- NbZr₅C₅ (No. 12): r2SCAN K_0 213 GPa
- In₂Pd₅Ni (No. 123): r2SCAN theoretical energy band gap 0.00 eV
- LiMnTaS3 (P3m1): r2SCAN theoretical minimum direct band gap 0.87 eV
- MnGaO2(BO3) (P21/c): r²SCAN+U mean atomic volume 8.8 Å3/atom
- In₆AuCs₃ (No. 221): r2SCAN crystal density 5.49 g/cm^3, energy relative to competing phases 105 meV atom⁻¹, E_coh 2.19 eV/atom, total density of states (TDOS) at E_F 0.27 per eV per atom
- Cu₂GeO₅ (No. 6): r2SCAN crystal density 5.45 g/cm^3, energy relative to competing phases 45 meV atom⁻¹, E_coh 4.26 eV/atom, total density of states (TDOS) at E_F 0.13 per eV per atom
- WSc₃O₆ (No. 148): r²SCAN+U K_0 194 GPa
- IrLa₂CaO₆ (No. 15): r2SCAN largest atomic magnetic moment 0.46 Bohr magnetons, μ_0M 0.00 T, energy by which FM order is favored over the best competing order -6 meV per magnetic atom
- GaY₂LaO₆ (No. 73): r2SCAN formation enthalpy -3.26 eV/atom
- WTa₃TiB₅O₂₀ (No. 109): HSE06 magnetic moment 0.00 μB per atom
- Tc₂Fe₂Mn₂O₉ (No. 165): HSE06 theoretical minimum direct band gap 1.91 eV
- NiIn4C2 (Pm): r2SCAN mean atomic volume 20.0 Å3/atom
- Be₁₅SiB₂C₆ (No. 44): r2SCAN crystal density 2.47 g/cm^3, energy relative to competing phases 65 meV atom⁻¹, E_coh 5.16 eV/atom
- Sr₂Li₃NaS₄ (No. 129): r²SCAN+rVV10 formation enthalpy -1.85 eV/atom
- vanadium(III) oxide (No. 70): r2SCAN crystal density 4.83 g/cm^3, energy relative to competing phases 71 meV atom⁻¹, E_coh 6.16 eV/atom [experiment: V2O3 (R-3c): cohesive energy = 6.2 eV per atom (heat of atomization of crystalline solid); V2O3 (corundum, R-3c): density = 4.87 g/cm³ (given as specific gravity)]
- Ti₂SiS₅ (No. 2): r²SCAN+rVV10 formation enthalpy -1.24 eV/atom
- MnTi2GeO6 (R3): r²SCAN+U theoretical minimum direct band gap 1.78 eV
- MgGe₂O₅ (No. 2), spin polarization neglected: r²SCAN+U mean atomic volume 10.5 Å3/atom
- 3R-CuLaO₂: r²SCAN+rVV10 magnetic moment 0.00 μB per atom
- orthorhombic molybdenum(VI) oxide: r²SCAN+rVV10 crystal density 4.83 g/cm^3, E_coh 5.71 eV/atom [experiment: density = 4.69 g/cm³ (orthorhombic), cohesive energy = 2136 kJ/mol, or 5.535 eV per atom (orthorhombic, atomization energy at 0 K)]
- Sn₃Ba₃N₄ (No. 5): r2SCAN mean atomic volume 25.5 Å3/atom
- Lu2CuFeO5 (P-6m2): r²SCAN+U mean atomic volume 13.2 Å3/atom
- CaFe6O10 (P-1), (1-20) surface: r²SCAN+U surface energy per unit area 1.25 J m⁻²
- KAuCl4 (Cmcm): HSE06 theoretical minimum direct band gap 2.95 eV, crystal density 3.18 g/cm^3, energy relative to competing phases 15 meV atom⁻¹ [experiment: KAuCl4 (monoclinic, P21/c): density = 3.75 g/cm³]
- Rb2Mg3GeP4 (C222): r²SCAN+rVV10 formation enthalpy -0.65 eV/atom
- arsenic tritelluride (No. 11), spin polarization neglected: r²SCAN+rVV10 mean atomic volume 28.5 Å3/atom [experiment: As2Te3 (C2/m): volume = 28.35 Å³/atom (300 K, diffraction)]
- Co₂Fe₂Ge (No. 166): r2SCAN crystal density 8.63 g/cm^3, energy relative to competing phases 54 meV atom⁻¹, E_coh 4.66 eV/atom, total density of states (TDOS) at E_F 0.44 per eV per atom
- VAl₂Se₄ (No. 164): r²SCAN+rVV10 modulus of rigidity 20 GPa, Young's modulus E 52 GPa
- Hg3Cd4Te6I2 (Cm): r²SCAN+rVV10 formation enthalpy -0.38 eV/atom
- WVMn₂O₆ (No. 1): r²SCAN+U theoretical energy band gap 0.87 eV
- BiAsS₃ (No. 19): r²SCAN+rVV10 formation enthalpy -0.28 eV/atom
- Be₂CdO₃ (No. 60): r2SCAN magnetic moment 0.00 μB per atom